DFT results

[DFT (LDA)] Ge3Si2 (R-3m), neutral Ge vacancy (next to 4 Si), 30-atom cell, Ge-rich (remark: doubtful: it includes the strain energy of another functional's geometry): energy of formation = 3.46 eV
[revTPSS] HfNbS4 (P-3m1): density of states within about 0.4 eV of the Fermi energy = 0.344 states/eV per atom
[TPSS] CdSe2Sn (P4/mmm): density of states within about 0.4 eV of the Fermi energy = 0.174 states/eV per atom
[r2SCAN+D3(BJ)] MoS4W (Pmmn), substitutional Al impurity at the Mo site, 12.5% Al doping: length of lattice vector a = 3.185 Å, unit cell dimension b = 12.29 Å, unit-cell parameter c = 5.519 Å, average distance from the dopant site to its 6 nearest neighbors = 2.403 Å, change in average atomic volume = 0.505 %
[PBE+D3(BJ)] Ag2Br2INa (P3m1), neutral missing I atom, 24-atom supercell (remark: doubtful: the moment doesn't fit the electron count, so bands are partly filled on this k-mesh): net spin magnetic moment per cell = 0.555 μ_B, maximum local spin moment = 0.124 μ_B
[DFT-PBEsol] Al4GaP2Sb3 (R3m) (remark: doubtful: the gap is so narrow that the bands may be inverted): harmonic average of the effective mass of holes over crystal directions = 0.175 mₑ
[PET-OMAD-S (machine-learned potential)] O4TiZr (Pmma): volume per atom = 12.7 Å³ per atom
[CHGNet 0.3.0 (machine-learned potential)] Al3GaN4 (Cm), (010) slab, 4.7-Å-thick slab: surface energy γ = 1.55 J/m²
[DFT-PBEsol] GaAlO3 (R-3), (11-20) surface, 9.8 Å film: VBM depth below vacuum = 7.09 eV
[DFT-PBE] L12-ordered Fe3Pt, (111) slab, 6.4-Å-thick slab (remark: doubtful): spin polarization P close to the Fermi level = -73.18 %
[DFT-PBEsol] As3B2Ga (P3m1), substitutional Zn impurity at the B site (site 1 of 4), 1 out of 16: energy of substitution = -0.39 eV
[DFT-PBEsol] OSSn (P213), substitutional Ta impurity at the Sn site, 1 out of 8: length of lattice vector a = 5.751 Å, average distance from the dopant site to its 3 nearest neighbors = 1.944 Å, change in average atomic volume = 1.110 %
[WC] TiPdNi2Si4 (Pm): density of states within about 0.4 eV of the Fermi energy = 0.549 states/eV per atom
[revTPSS] c-BN, (110) slab, 3.8-Å-thick slab: calculated direct gap E_g,dir = 0.724 eV; vs observed: BN (hexagonal (h-BN), P63/mmc): smallest direct gap = 6.45 eV (film, doped, 300 K, photocurrent excitation spectroscopy)
[DFT-PBEsol] Al3N5ScY (Cm): calculated band gap E_g = 1.34 eV
[HSEsol] HfZr3O8 (I-42m), Ta substituting for Zr (site 1 of 2), 1 in 12 (remark: doubtful: differences from other cells or methods may come from unequal k-meshes, smearings or other settings): maximum local spin moment = 0.384 μ_B
[rVV10] GeBiSb3Se7 (P3m1), Ti substituting for Sb (site 2 of 3), 1 in 12 (remark: doubtful: the moment doesn't fit the electron count, so bands are partly filled on this k-mesh): net spin magnetic moment per cell = 0.769 μ_B, maximum local spin moment = 0.629 μ_B
[DFT (LDA)] InAlPAs (R3m): volume per atom = 23.6 Å³ per atom
[PBE0@PBE] SSb2Te2 (R3m), ultrathin sheet, layer count 2 (remark: doubtful): CBM depth below vacuum = 4.95 eV
[DFT-PBEsol] Sb2O3 (Pccn), (001) surface, 5.4 Å film: nearest-neighbor distance averaged over all atoms = 1.991 Å, separation of the film's two opposite outermost atomic planes = 4.749 Å, shortest nearest-neighbor distance = 1.981 Å
[DFT-PBE] Ru2CoSn (Fm-3m), Ag substituting for Ru, 1 in 16: length of lattice vector a = 6.214 Å, average distance from the dopant site to its 8 nearest neighbors = 2.744 Å, change in average atomic volume = 0.781 %
[DFT-PBEsol] D024 Ni3Ti, (0001) slab, 14.4-Å-thick slab: nearest-neighbor distance averaged over all atoms = 2.454 Å, separation of the film's two opposite outermost atomic planes = 12.25 Å, shortest nearest-neighbor distance = 2.412 Å
[DFT-r2SCAN] AgAl3Cu4Pt2 (Cm), (010) slab, 6.3-Å-thick slab (remark: doubtful: it includes the strain energy of another functional's geometry): surface energy γ = 1.38 J/m²
[DFT-PBE] Co4NiSi10 (P-1): length of lattice vector a = 3.793 Å, unit cell dimension b = 6.568 Å, unit-cell parameter c = 8.499 Å